DFT results

Within rigid-ion Morse (force field), B2 SrO is found to have a volume of 14.9 Å³/atom. Measurements on SrO (Fm-3m) find a volume of 17.01 Å³/atom (diffraction).
Mg3Ca [Fm-3m] was studied in r2SCAN, where its volume equals 25.9 Å³/atom.